Computed values

alpha-MnBi by DFT-r2SCAN -> bulk modulus B 49 GPa
Sc₂S₃ (C2/m, no. 12) by DFT-r2SCAN -> bulk modulus B 42 GPa
MnCrHfO₇ (P3̄1c, no. 163) by r2SCAN+U+rVV10 -> bulk modulus B 61 GPa
Ca₇Bi₂S₁₀ (P1, no. 1) by DFT-r2SCAN -> bulk modulus B 50 GPa
Sc₅Os₂O₁₂ (C2/m, no. 12) by DFT-r2SCAN -> bulk modulus B 180 GPa
Ta3Pt2B4 (Immm) by DFT-r2SCAN -> bulk modulus B 298 GPa
Mg₈Hg₇TcSe₈S₈ (R3m, no. 160) by r2SCAN+rVV10 -> bulk modulus B 54 GPa
MnTi₂O₆ (Pnnm, no. 58) by r2SCAN+U -> bulk modulus B 234 GPa
NaGd₂Os₅Si₅ (P4/nmm, no. 129) by DFT-r2SCAN -> bulk modulus B 112 GPa
TiNb₁₀VB₂₄ (P6̄m2, no. 187) by DFT-r2SCAN -> bulk modulus B 283 GPa
Cd2FeRu(P2O7)2 (P-1) by r2SCAN+D4 -> bulk modulus B 95 GPa
ReRh (Pmma, no. 51) by DFT-PBEsol -> bulk modulus B 361 GPa
Y₇AmB₁₆ (P6/mmm, no. 191) by DFT-r2SCAN -> bulk modulus B 163 GPa
K8Ba7Nb8PoS32 (P1) by DFT-r2SCAN -> bulk modulus B 24 GPa
MnGa₂ (P1̄, no. 2) by DFT-r2SCAN -> bulk modulus B 73 GPa
Fe₂Ti₃O₈ (P4₃2₁2, no. 96) by r2SCAN+U -> bulk modulus B 127 GPa
YAu₃Zn₂ (P3̄m1, no. 164) by DFT-r2SCAN -> bulk modulus B 107 GPa
ZnAl₂Ge₃Te₃ (C2/m, no. 12) by DFT-r2SCAN -> bulk modulus B 26 GPa
SrPt₂Si₂ (P4/nmm, no. 129) by DFT-r2SCAN -> bulk modulus B 126 GPa
Sr₄Ti₄O₁₁ (Amm2, no. 38) by DFT-r2SCAN -> bulk modulus B 163 GPa
LaAl₃C₃ (P6₃/mmc, no. 194) by DFT-r2SCAN -> bulk modulus B 150 GPa
alpha-ZnP₂ by DFT-r2SCAN -> bulk modulus B 77 GPa [measured: bulk modulus = 62.91 GPa (listed as experimental)]
Rb2Sn2O3 (I213) by r2SCAN+rVV10 -> bulk modulus B 28 GPa
Nd₆Mg₃GeSe₁₄ (P3, no. 143) by DFT-r2SCAN -> bulk modulus B 49 GPa